DFT results

When caesium sulfate (space group Pnma, No. 62) is calculated with BEEF-vdW, with its ensemble's spread, the E_f is -1.90 eV/atom. Experimentally, it has a formation enthalpy of -1410.2 kJ/mol (298 K).
When fangite (Tl3AsS4) is calculated with r²SCAN+rVV10, corrected for spin-orbit coupling, the E_f is -0.32 eV/atom.
When Nd3Ni13B2 (space group P6/mmm, No. 191) is calculated with r²SCAN+rVV10, the E_f is -0.34 eV/atom.
We ran revPBE on CsCl-type LaAg (space group Pm-3m, No. 221) and found that its E_f is -0.27 eV/atom.
We ran r2SCAN meta-GGA on thortveitite-type Mn2P2O7 (space group C2/m) and found that its E_f is -2.34 eV/atom.
We ran PET-OMat (a learned potential that was trained on PBE), at its own relaxed structure and not DFT's on Y5Pb3 (space group P63/mcm) and found that its E_f is -0.60 eV/atom. In the lab, it shows a formation enthalpy of -535.2 kJ/mol (direct isoperibol calorimetry).
When L12 PdCu3 (space group Pm-3m, No. 221) is calculated with rev-vdW-DF2, the E_f is -0.10 eV/atom.
When CaMg2 (space group P63/mmc) is calculated with rVV10, the E_f is -0.12 eV/atom. Experiment gives it a formation enthalpy of -39.7 kJ/mol (C14).
When K3SmGa3B12S12I (space group P6_322, No. 182) is calculated with vdW-DF2, the E_f is -0.86 eV/atom.
When chalcopyrite cadmium silicon arsenide is calculated with DFT (PBEsol), the E_f is -0.11 eV/atom. In experiments on it, the formation enthalpy is -74.5 kJ/mol.
We ran revTPSS on osmium digermanide (space group C2/m, No. 12) and found that its E_f is -0.17 eV/atom.
When δ-titanium hydride is calculated with r²SCAN+rVV10, the E_f is -0.56 eV/atom. When it is measured, the formation enthalpy is -144 kJ/mol (cubic, 298 K).
We ran revTPSS on pyrochlore lanthanum hafnate and found that its E_f is -3.57 eV/atom.
When La3Te4 (space group I-43d) is calculated with DFT (PBE), the E_f is -1.60 eV/atom.
We ran BEEF-vdW on zincblende aluminum arsenide (space group F-43m, No. 216) and found that its E_f is -0.49 eV/atom. In experiments on it, the formation enthalpy is -27.8 kcal/mol, or -0.603 eV/atom (298 K).
We ran HSE06 hybrid DFT on MnAl2O4 spinel (space group Fd-3m) and found that its E_f is -2.84 eV/atom. In experiments on it, the formation enthalpy is -2100 kJ/mol (298 K).
We ran r2SCAN meta-GGA on zinc-blende BeS (space group F-43m) and found that its E_f is -1.22 eV/atom. Measurements on it find a formation enthalpy of -56.1 kcal/mol (298 K).
When rhombohedral LAO is calculated with DFT-LDA, the E_f is -3.71 eV/atom. Experiment gives it a formation enthalpy of -1801.6 kJ/mol (perovskite, 298 K).
When yttrium orthovanadate (space group I4_1/amd, No. 141) is calculated with HSEsol, the E_f is -3.22 eV/atom.
When La3Ni (space group Pnma, No. 62) is calculated with PET-OMATPES (a learned potential that was trained on r²SCAN), at its own relaxed structure and not DFT's, the E_f is -0.17 eV/atom. When it is measured, the formation enthalpy is -52.1 kJ/mol.
We ran revPBE+D3 on C14 GdRu2 and found that its E_f is -0.26 eV/atom. In experiments on it, the formation enthalpy is -65.1 kJ/mol (powder, direct synthesis calorimetry).
We ran revPBE on Tl2Te3 (space group Cc) and found that its E_f is -0.20 eV/atom. As measured, Tl2Te3 (C2/c) has a formation enthalpy of -90.2 kJ/mol (at 298 K, by electromotive force measurements).
When GaF3 (space group R-3c) is calculated with MACE-MPA-0 (a learned potential that was trained on PBE), at its own relaxed structure and not DFT's, the E_f is -2.58 eV/atom. When it is measured, the formation enthalpy is -1163 kJ/mol (298 K).
We ran DFT (PBEsol) on danburite (CaSi2B2O8) and found that its E_f is -2.85 eV/atom.
When sphalerite-type copper(I) fluoride is calculated with B3LYP, the E_f is -1.20 eV/atom.
We ran B3LYP on NaYbS2 (space group R-3m, No. 166) and found that its E_f is -1.86 eV/atom.
When iron digermanide (space group I4/mcm, No. 140) is calculated with rVV10, the E_f is 0.01 eV/atom.
When SiI4 (space group Pa-3) is calculated with DFT-LDA, the E_f is -0.30 eV/atom. When SiI4 (Pa-3) is measured, the formation enthalpy is -189.5 kJ/mol (298 K).
When α-rhodium(III) oxide is calculated with PBE0, the E_f is -0.92 eV/atom. Experiment gives Rh2O3 (phase not stated) a formation enthalpy of -382.39 kJ/mol (298 K).
We ran B3LYP on alpha-lithium zinc phosphate and found that its E_f is -2.36 eV/atom.
We ran r²SCANh on barium orthovanadate (space group R-3m, No. 166) and found that its E_f is -3.16 eV/atom.
When rutile tin dioxide (space group P4_2/mnm, No. 136) is calculated with DFT (PBEsol), the E_f is -1.73 eV/atom. In experiments on it, the formation enthalpy is -577.6 kJ/mol, or -1.995 eV/atom (298 K).